crystal  space group  system  method  remark  result  experiment
TiWSi₄  #22  -  MACE-MPA-0 (machine-learned potential)  without LO-TO splitting  highest Γ-point phonon frequency 391 cm-1  -
L12 Pd3Fe  Pm-3m  (111) surface, 11.0 Å film  DFT (LDA)  doubtful: it includes the strain energy of another functional's geometry  E_surf 2.0 J m⁻²  -
PbAl2S4  Cccm  -  DFT-PBEsol  -  lattice parameter along the a axis 5.929 angstrom; b 10.28 angstrom; unit-cell parameter c 10.34 angstrom  -
Y₄PS₃  #221  -  DFT-PBE  -  N(E) within ~0.4 eV of EF 0.369 states/eV per atom; shear modulus (VRH average) 55.04 GPa; aggregate Young's modulus Y (VRH) 137.9 GPa; maximum phonon frequency at Γ (simulation cell) 300.9 cm-1  -
chalcopyrite MgSiN2  I-42d  neutral Si vacancy, 32-atom cell, from the pure elements  DFT-PBEsol  -  formation energy 11.8 eV  -
HfZrSn3S5Se5  P3m1  -  B3LYP  -  calculated band gap 1.5 eV  -
SrHfRu₄Si₄  #12  (010) facet, slab thickness = 4.1 Å  DFT-PBEsol  -  E_surf 2.1 J m⁻²  -
rock-salt GaN  #225  -  MACE-MPA-0 (machine-learned potential)  -  cell volume per atom 10 A^3/atom  GaN (P63mc): volume = 11.52 Å³/atom (diffraction)